GGA-PBE predicts that a neutral Mg vacancy in MgMnTi2O6 (space group R3) (40 atoms per supercell) has a net spin magnetisation per cell of 18 μ_B and a largest single-site spin moment (m_max) of 4.254 μ_B.
HSE06 predicts that Ge incorporated on the Sb sublattice in In3As2Sb (space group I-4m2) (1/5 substitution) has a net spin magnetisation per cell of 1 μ_B and a largest single-site spin moment (m_max) of 0.076 μ_B.
LDA predicts that In incorporated on the Mg sublattice (site 1 of 2) in MgS (space group P63mc) (1/16 substitution) (remark: doubtful: it includes the strain energy of another functional's geometry) has a substitution energy of 2.97 eV.
GGA-PBEsol predicts that a sheet of Ga6Te3SeS2 has an enthalpy of formation of -0.41 eV atom⁻¹.
r2SCAN+rVV10 gives pyrite-type SnO2 a cell volume per atom of 11.0 Å³/atom. Experimentally, SnO2 (P42/mnm) has a volume of 11.92 Å³/atom (diffraction).
HSE06@PBE predicts that the (11-20) rhombohedral BiAlO3 surface (space group R3c) (t_film = 10.8 Å) has an electron affinity (EA) of 3.12 eV.
HSE06 predicts that a nanosheet of ordered SnS1.5Se0.5 (space group Pm) (1 monolayer) has a calculated E_gap of 1.82 eV.
LDA gives the (100) surface of SiO2 (space group Pna21) (12.7 Å film) an ionization potential of 7.24 eV. In the lab, SiO2 (amorphous) shows an ionisation energy of 9.4 eV.
GGA-PBEsol gives Cl substituting for O (site 1 of 3) in Ba3Zr2O7 (space group I4/mmm) (1 in 14) a unit cell dimension c of 21.51 angstrom, a ⟨d⟩ from the doped site to its 2 NNs of 2.436 angstrom and a volume change per atom of 4.983 %.
GGA-PBE predicts that MoCoB (space group P-62m) (remark: doubtful: it includes the strain energy of another functional's geometry) has an enthalpy of formation of -0.36 eV atom⁻¹.
GGA-PBE predicts that the (11-20) ordered Mg0.5Zn0.5S surface (space group R3m) (t_film = 7.8 Å) has an electron affinity (EA) of 3.34 eV.
GGA-PBE gives alpha-GeTe (space group R3m) (remark: doubtful) a unit cell dimension c of 10.92 angstrom. Experiment gives it a = 4.17, c = 10.66 Å (rhombohedral).
GGA-PBEsol predicts that a neutral Ta vacancy in TaSiC2 (space group R3m) (28-atom supercell, referenced to the pure elements) has a formation energy E_f of 3.79 eV.
PW91 predicts that Fe substituting for Co in delafossite PdCoO2 (space group R-3m) (14.3% Fe) (remark: doubtful) has a net spin magnetisation per cell of 0.747 μ_B.
PET-OMat-S+D3(BJ) (machine-learned potential) gives a sheet of Bi2SSeTe (space group R3m) (3 layers) a cleaving energy of 0.36 J m-2.
rev-vdW-DF2 predicts that a nanosheet of GeBiSbSe4 (space group R3m) (1 monolayer) has an enthalpy of formation of -0.24 eV atom⁻¹.